Computed values

[GGA-PBE] CaGe2 in Cmmm: mass per unit volume = 4.315 g/cm³, average nearest-neighbor distance ⟨dNN⟩ = 2.733 Å, cell length a = 4.628 Å, b-axis length = 7.281 Å, unit-cell edge length c = 4.233 Å, minimum Ca–neighbor distance d_min = 3.191 Å
[GLLB-SC] Si3N4 in Fd-3m, at the lattice parameters of Ge3N4: computed bandgap energy = 5.00 eV; vs measured: unstrained Si3N4 (amorphous): band gap 5.0 eV (stoichiometric)
[optB88-vdW] W2S3Te in P3m1 (remark: doubtful: it includes the strain energy of another functional's geometry): formation energy = -0.70 eV atom⁻¹
[PET-OMat-S (machine-learned potential)] GeSiO4 in Cmmm, under uniaxial strain of -1% in the [001] direction: E_strain = 1.298 meV atom⁻¹, uniaxial stress σ (positive in tension) = -4.777 GPa
[GGA-PBE] SnGeSi6 in Amm2, under uniaxial strain of +1.6% in the [010] direction: E_strain = 2.333 meV atom⁻¹, uniaxial stress σ (positive in tension) = 2.055 GPa
[GGA-PBE] W2MoO9 in Cmmm (remark: doubtful: the gap is so narrow that the bands may be inverted): hole eff. mass (directional harmonic avg.) = 1.895 mₑ
[GGA-PBEsol] La2ScAlO6 in I4/m: volume = 11.9 Å³/atom
[MACE-MPA-0+D3(BJ) (machine-learned potential)] Sc2InAlO6 in R3, 46% unlike-species pairs, R3 ordering: formation energy = -3.09 eV atom⁻¹
[r2SCAN meta-GGA] MnCo3O6 in Cmmm: net spin moment = 0.00 μ_B/atom
[GGA-PBEsol] HfSnS4 in Pc: mass per unit volume = 5.807 g/cm³, average nearest-neighbor distance ⟨dNN⟩ = 2.541 Å, cell length a = 6.055 Å, b-axis length = 6.429 Å, unit-cell edge length c = 6.310 Å, interaxial angle β in the conventional cell = 97.90 deg
[GGA-PBE] WIr in P4/mmm: volume = 15.2 Å³/atom; vs measured: WIr (Pmma): volume 14.78 Å³/atom (diffraction)
[GGA-PBE] InTaO2 in R-3m (remark: doubtful: it relaxed to a cell whose proportions differ from the given one's by over 8%): volume = 17.6 Å³/atom
[PET-MAD-S 1.6 (machine-learned potential)] B8N7P in Pm, +1.6% uniaxial strain along [010]: E_strain = 3.510 meV atom⁻¹, uniaxial stress σ (positive in tension) = 10.40 GPa
[PET-OMAD-S+D3(BJ) (machine-learned potential)] InGaAlN3 in P3m1: formation energy = -0.68 eV atom⁻¹
[GGA-PBE] Ba2PbSnO6 in P4/mmm, -3% biaxial strain in the (001) plane: ε⊥ (normal to the (001) plane) = 1.763 %
[SCAN] cubic perovskite BaTiO3, +2.4% (001) biaxial strain, out-of-plane dimension fixed (remark: doubtful): hole eff. mass (directional harmonic avg.) = 1.245 mₑ